Computed values

crystal  symmetry  case  experimental value  functional  remark  result
MgCd₂Zn₃S₆  Cm, No. 8  -  -  DFT-HSE06  -  average S-site bond length (4 nearest neighbors) 2.435 Å
K₃Sc₃Se₂STe₃  Cm, No. 8  -0.8% uniaxial strain parallel to [100]  -  DFT-PBEsol  doubtful  one-third of the trace of the high-frequency dielectric tensor 8.046; zero-frequency electronic refractive index (directional average) 2.837
LaAuSb₂  P4/nmm, No. 129  -  -  DFT-r2SCAN  -  frequency of the lowest Γ-point optical mode (negative values denote imaginary frequencies) 28.26 cm⁻¹
manganese fluorotitanate  R3̄, No. 148  -  -  rev-vdW-DF2  -  theoretical energy band gap 1.26 eV
h-BN-type zinc monoxide  P6₃/mmc, No. 194  -  ZnO (P63mc): volume 11.90 Å³/atom (293 K, diffraction)  DFT-PBEsol  -  mean atomic volume 11.3 Å^3/atom
zirconium disilicide  P6/mmm, No. 191  -  ZrSi2 (Cmcm): volume 16.71 Å³/atom (diffraction)  MACE-MPA-0 (machine-learned potential)  -  mean atomic volume 16.9 Å^3/atom
PbMgSnHgTe₄  P2/m, No. 10  -  -  DFT-r2SCAN  -  density 7.202 g/cm³; mean distance to the closest neighbouring atom 3.073 Å; a-axis lattice constant 7.649 Å; b 4.418 Å; c-axis length 7.680 Å; lattice angle β of the conventional cell 109.5 °
ZrPtSi₂  R3̄m, No. 166  -  -  PET-OMat-S (machine-learned potential)  -  VRH shear modulus G 52.40 GPa; isotropic Young's modulus in the Voigt–Reuss–Hill (VRH) scheme 140.2 GPa; elastic modulus C11 257.7 GPa; elastic modulus C12 134.9 GPa; elastic modulus C13 97.97 GPa; elastic modulus C33 166.5 GPa
Rb2LiBi  Cmcm  -  -  WC  -  mean atomic volume 40.4 Å^3/atom
B4PAs2Sb  R3m  -  -  MACE-MPA-0 (machine-learned potential)  -  enthalpy of formation 0.07 eV/atom
MgCaZn3O5  Imm2  -  -  DFT-r2SCAN  -  frequency of the lowest Γ-point optical mode (negative values denote imaginary frequencies) 69.64 cm⁻¹; one-third of the trace of the high-frequency dielectric tensor 3.723; zero-frequency electronic refractive index (directional average) 1.929
Sc₂MnNi₂Sn  P3̄m1, No. 164  -  -  DFT-r2SCAN  without LO-TO splitting  highest Γ-point phonon frequency 270 cm⁻¹
MgLaNi₂As₂  P3̄m1, No. 164  -  -  TM  -  enthalpy of formation -0.83 eV/atom
BaZnAl₃  I4̄m2, No. 119  -  -  DFT-PBEsol  -  enthalpy of formation -0.23 eV/atom
Pt₃Zn₅  Cmmm, No. 65  -  -  r²SCAN+SOC  -  enthalpy of formation -0.48 eV/atom
MgSnS₂  P3m1, No. 156  -  -  BEEF-vdW  -  frequency of the lowest Γ-point optical mode (negative values denote imaginary frequencies) 59.72 cm⁻¹
PbSi3Ge4  R3m  -0.75% biaxial strain in the (0001) plane  -  DFT-PBEsol  -  frequency of the lowest Γ-point optical mode (negative values denote imaginary frequencies) 30.36 cm⁻¹
BaPBiO₆  P312, No. 149  -  -  DFT-PBEsol  -  elastic modulus C33 122.0 GPa; elastic modulus C44 35.08 GPa; Poisson's ratio (Voigt–Reuss–Hill average) 0.320; longitudinal sound velocity vl (polycrystalline) 5.078 km/s; transverse elastic wave velocity in the polycrystal 2.611 km/s; elastic Debye temperature θD 356.9 K
Sc₃InAlN₅  I4mm, No. 107  -  -  DFT-r2SCAN  -  mean atomic volume 11.1 Å^3/atom
Nb₄C₂SiSn  P6̄m2, No. 187  -  -  DFT-PBEsol  -  frequency of the lowest Γ-point optical mode (negative values denote imaginary frequencies) 88.03 cm⁻¹; basal-plane resistivity due to electron-phonon scattering at 300 K 18.70 μΩ cm; phonon resistivity ρph parallel to c at T = 300 K 61.09 μΩ cm; electron-phonon mass enhancement parameter λ 0.440; electron mean free path at 300 K 6.187 nm
Mg2CdZnTe4  P-4m2  -  -  PET-OMat-S+D3(BJ) (machine-learned potential)  -  elastic modulus C44 18.23 GPa; Poisson's ratio (Voigt–Reuss–Hill average) 0.347; longitudinal sound velocity vl (polycrystalline) 3.477 km/s; transverse elastic wave velocity in the polycrystal 1.684 km/s; elastic Debye temperature θD 177.1 K
beta-gallium monosulfide  P6₃/mmc, No. 194  +2% uniaxial strain parallel to [112̄0]  unstrained GaS (hexagonal layered, P63/mmc): highest zone-centre phonon 360 cm⁻¹ (300 K, Raman spectroscopy)  SevenNet-0+D3(BJ) (machine-learned potential)  without LO-TO splitting  highest Γ-point phonon frequency 328 cm⁻¹
PtPd₂Ga  Fmmm, No. 69  -  -  DFT-PBEsol  -  theoretical energy band gap 0.00 eV
NaTlCdSe₂  C2/m, No. 12  -  -  PET-OMAD-S (machine-learned potential)  -  mean atomic volume 27.5 Å^3/atom
CaRh₂O₆  P3̄1m, No. 162  -  -  DFT-PBEsol  -  transverse elastic wave velocity in the polycrystal 2.880 km/s; elastic Debye temperature θD 415.1 K
CdGaAlSe₃Te  P1, No. 1  -  -  vdW-DF3-opt2  -  mean atomic volume 27.4 Å^3/atom
TaIrRhIn  I4̄m2, No. 119  -  -  DFT-r2SCAN  -  mean atomic volume 16.1 Å^3/atom
columbium  Fddd, No. 70  +1.5% (010) biaxial strain  -  PET-OMAD-S (machine-learned potential)  without LO-TO splitting  highest Γ-point phonon frequency 206 cm⁻¹
InGa₂BP₄  R3m, No. 160  -  -  DFT-r2SCAN  -  enthalpy of formation -0.22 eV/atom
Nb5Cu  P4/mmm  -  -  MACE-MPA-0 (machine-learned potential)  -  bulk modulus 172 GPa
Al4SbP3  P21  -  -  MS1  -  mean atomic volume 20.7 Å^3/atom
PbMnF₆  R3̄m, No. 166  -  -  PBEsol+SOC  -  max. atomic spin moment ms 2.673 μB; maximum on-site orbital magnetic moment (absolute value) 0.023 μB